Calculated properties

Within r2SCAN+SOC, vanadium on the Ti site (5-fold site) in Ti$_{5}$P$_{3}$ in P6$_{3}$/mcm (1 out of 20) is found to have an average DOS within approximately ±0.4 eV of the Fermi level of 0.784 states/eV per atom. Within HSE06, the (001) facet of VTaO$_{4}$ in P2$_{1}$/c (5.0 Å slab) is found to have an avg. NN distance r$_{NN}$ of 1.875 Å, a vertical distance between the film's topmost and bottommost nuclei of 4.132 Å and a shortest interatomic distance of 1.836 Å. Zr$_{3}$CoSi$_{3}$ in C2/m was studied in LDA, where its average DOS within approximately ±0.4 eV of the Fermi level equals 0.561 states/eV per atom. The (101) surface of V6Ga2C in I4/mmm (17.6 Å film) was studied in r²SCAN, where its E$_{vac}$ − E$_{F}$ equals 4.3 eV. Pt$_{2}$Cu$_{5}$ in C2/c was studied in PBEsol, where its formation energy equals -0.1 eV atom⁻¹. Within r²SCAN, Mg on the Pt site (MgPt) (site 3 of 3) in PtS (platinum(II) sulfide) in P4$_{2}$/m (1 out of 16) is found to have a substitutional energy of -1.7 eV. Within r²SCAN, Te on the N site (TeN) in Al$_{6}$C$_{3}$N$_{2}$ in R$\bar{3}$m (1 out of 8) (remark: doubtful) is found to have a net spin magnetization integrated over the cell of 0.125 Bohr magnetons and a maximum site-projected spin moment of 0.005 Bohr magnetons. Within r²SCAN, a neutral Sr vacancy defect (VSr) in SrZn$_{2}$Al$_{6}$ in P4/mmm (36-atom supercell, referenced to the pure elements) is found to have a ΔE$_{f}$ of 2.6 eV. Neutral antisite W on the Mo sublattice (WMo) in Mo2TiWTe8 in P-6m2 (48-site supercell, all Δμ = 0 relative to the elemental phases) was studied in HSE06 (remark: doubtful: it includes the strain energy of another functional's geometry), where its ΔE$_{f}$ equals 0.6 eV. Within LDA, Ge substituting for Cr (12-fold site) in Cr23C6 in Fm-3m (1 in 23) is found to have a substitutional energy of -0.8 eV. Within HSE06, a neutral Ba-on-Ga antisite defect (BaGa) in Ba$_{2}$GaAl$_{4}$Si$_{3}$ in P$\bar{4}$m2 (40-atom host supercell) is found to have an average DOS within approximately ±0.4 eV of the Fermi level of 0.369 states/eV per atom. Within r²SCAN, Co$_{3}$B (tricobalt boride) in Pnma is found to have a cell length a of 5.111 Å, a b-axis length of 6.570 Å, a length of lattice vector c of 4.402 Å, a density of 8.431 g/cm3, an avg. NN distance r$_{NN}$ of 2.024 Å and a shortest interatomic distance of 2.015 Å. Experimentally, Co3B (Pnma) has a = 5.221, b = 6.631, c = 4.408 Å (diffraction, on the paper's own axes) and a density of 8.131 g/cm³ (X-ray). Mo$_{4}$GaGeC$_{2}$ in P$\bar{6}$m2 was studied in r2SCAN+SOC, where its average DOS within approximately ±0.4 eV of the Fermi level equals 0.548 states/eV per atom. The (100) facet of AgIn$_{4}$ in I4/m (10.3 Å slab) was studied in LDA (remark: doubtful: it includes the strain energy of another functional's geometry), where its surface energy equals 0.7 J/m^2. V$_{2}$Mo$_{3}$Cr$_{4}$ in P$\bar{3}$m1 was studied in PET-OMat-S (machine-learned potential), where its elastic tensor component C$_{44}$ equals 111.1 GPa, its ν$_{H}$ equals 0.322, its longitudinal sound velocity v$_{l}$ (polycrystalline) equals 6.546 km/s, its transverse elastic wave velocity in the polycrystal equals 3.357 km/s and its Debye temperature from elastic constants equals 471.5 K. La on the Y site (LaY) in YPd$_{5}$Te in P4/mmm (1 out of 4) was studied in r²SCAN, where its average DOS within approximately ±0.4 eV of the Fermi level equals 0.352 states/eV per atom.